DFT (PBEsol) predicts that B2 ruthenium aluminide (110) [Pm-3m, #221] (film thickness 10.5 Å) has an average nearest-neighbor distance ⟨dNN⟩ of 2.568 Å, a z_max − z_min of the slab's atomic positions of 8.409 Å and a smallest interatomic separation of 2.560 Å. DFT (PBEsol) predicts that AgTaS3 (110) [Cmcm, #63] (film thickness 9.7 Å) has an ionization energy of 5.38 eV. DFT (PBEsol) predicts that copper(II) selenide (110) [F-43m, #216] (film thickness 5.7 Å) has an electronic DOS in a window of about ±0.2 eV centered on the Fermi energy of 1.252 states/eV per atom. revPBE gives a germanium dopant on a phosphorus site (next to 3 Ag and 6 Ca) in Ca3Ag3P2Bi [P3, #143] (site fraction 1/6) (remark: doubtful: it includes the strain energy of another functional's geometry) a substitution energy E_sub of 1.24 eV. DFT (PBEsol) predicts that SnGeSiN4 [P21/m, #11] has a smallest interatomic separation of 1.727 Å. HSE06@PBE predicts that a neutral selenium vacancy (site 2 of 2) in ordered PbS0.4Se0.6 [C2/m, #12] (supercell of 30 atoms) has a computed HOMO-LUMO gap of 0.605 eV. HSE06 hybrid DFT predicts that an isolated sheet of cadmium chloride [R-3m, #166] (2L) has a computed electronic band gap of 5.22 eV. Measurements on bulk CdCl2 (R-3m) find a band gap of 6.4 eV (single crystal, near-normal-incidence reflectance). MACE-MPA-0 (machine-learned potential) predicts that MgO [Fm-3m] has an atomic volume of 9.6 Å³/atom. In experiments on MgO (Fm-3m), the volume is 9.34 Å³/atom (300 K, diffraction). DFT (PBEsol) predicts that a neutral gallium vacancy in ordered In0.5Ga0.5P0.5As0.5 [R3m, #160] (supercell of 28 atoms) (remark: doubtful) has a net spin magnetic moment per cell of 0.009 μB and a maximum atom-resolved spin moment of 0.002 μB. PBE0@PBE predicts that CuAu-ordered GaP0.5As0.5 has a computed maximum gap around the Fermi energy of 2.489 eV and a computed HOMO-LUMO gap of 2.489 eV. Experimentally, GaP0.5As0.5 (alloy, F-43m) has a band gap of 2.05 eV. r2SCAN meta-GGA gives a strontium dopant on a lanthanum site (6-fold site) in La3Ag4Sn4 [C2/m, #12] (site fraction 1/9) an electronic DOS in a window of about ±0.4 eV centered on the Fermi energy of 0.279 states/eV per atom. MACE-MPA-0 (machine-learned potential) predicts that Ga8PN7 [Fm-3m, #225] has a polycrystalline shear modulus in the Voigt-Reuss-Hill approximation of 72.12 GPa, a Young's modulus (Voigt–Reuss–Hill average) of 190.3 GPa, a C11 of 227.0 GPa, a C12 of 150.0 GPa, a C44 of 109.7 GPa and a highest Gamma-point phonon wavenumber of the calculated cell of 461.1 cm^-1. PET-OMat-S+D3(BJ) (machine-learned potential) gives silver bismuth sulfide (11-20) [R-3m, #166] (film thickness 8.3 Å) a surface energy per unit area of 0.38 J/m2. DFT (PBEsol) gives Fe2CoPd [Cmcm] a computed electronic band gap of 0.00 eV. DFT (PBEsol) gives NbNiAl2 [I-4m2, #119] a ΔHf of -0.27 eV per atom. SevenNet-0 (machine-learned potential) predicts that ordered CuIn0.5Al0.5O2 (11-20) [R-3m, #166] (film thickness 7.7 Å) has a surface energy per unit area of 0.60 J/m2. DFT (PBEsol) gives LiPd (11-20) [P-6m2, #187] (film thickness 6.9 Å) a surface energy per unit area of 1.33 J/m2. DFT (PBE) gives Rb substituting for Sr in Ba3SrS4 [Pm-3m] (1 in 4) (remark: doubtful) a substitution energy E_sub of 3.02 eV. vdW-DF-C09 predicts that the (010) surface of HfVSi4 [Amm2] (3.6 Å film) has a WF of 4.44 eV. DFT (PBE) predicts that the (111) surface of L12 Ag3Au [Pm-3m] (7.2 Å film) has a WF of 4.69 eV. DFT (PBE) predicts that hcp ruthenium [P63/mmc, #194] has an electronic DOS in a window of about ±0.4 eV centered on the Fermi energy of 0.848 states/eV per atom. DFT (PBE) gives CoPd (001) [Fd-3m, #227] (film thickness 3.8 Å) a net magnetization of 1.18 μB/atom. PBE+D3(BJ) gives a neutral arsenic vacancy (site 3 of 3) in ordered AlP0.2As0.6Sb0.2 [Cm, #8] (supercell of 30 atoms) (remark: doubtful) a net spin magnetic moment per cell of 0.000 μB and a maximum atom-resolved spin moment of 0.000 μB. PBE0@PBE gives ilmenite cadmium metastannate (11-20) (film thickness 5.5 Å) a computed electronic band gap of 3.42 eV. Experimentally, bulk CdSnO3 (ilmenite, R-3) has a band gap of 3.07 eV. SevenNet-0 (machine-learned potential) gives YScGeSiO7 [P1] a polycrystalline transverse sound velocity of 3.550 km s⁻¹ and a Debye temperature ΘD from the average sound velocity of 503.6 K. r2SCAN+D3(BJ) predicts that an isolated sheet of ordered Hf0.8Zr0.2Se2 [C2/m, #12] (2L) has an electron affinity (EA) of 5.06 eV. DFT (PBEsol) predicts that WCoCuAl (110) [P4mm, #99] (film thickness 3.9 Å) has an electronic DOS in a window of about ±0.2 eV centered on the Fermi energy of 0.859 states/eV per atom, a DOS spin polarization near EF of -50.44 % and a maximum atom-resolved spin moment of 0.933 μB. DFT (PBEsol) predicts that the (100) surface of Cs2FI [P4/mbm] (4.4 Å film) has a computed electronic band gap of 2.62 eV. PBE+D3(BJ) predicts that Au substituting for Hg (next to 4 I) in Cd2Hg2Cl3I5 [Pmm2] (1 in 4) has a length of lattice vector a of 4.218 Å, a length of lattice vector b of 4.329 Å, a c of 22.95 Å, a mean distance between the dopant and its 4 nearest neighbours of 2.734 Å and a ΔV/V (per-atom volumes) of -1.296 %. PW91 predicts that the (11-20) surface of HfZr [P-6m2] (9.5 Å film) (remark: doubtful: it includes the strain energy of another functional's geometry) has a surface energy per unit area of 1.75 J/m2. DFT (PBE) gives TiNbSi4 (110) [F222, #22] (film thickness 6.2 Å) an electronic DOS in a window of about ±0.2 eV centered on the Fermi energy of 0.608 states/eV per atom. DFT (PBE) predicts that B2 SiCo (110) (film thickness 5.9 Å) has a net magnetization of 0.01 μB/atom.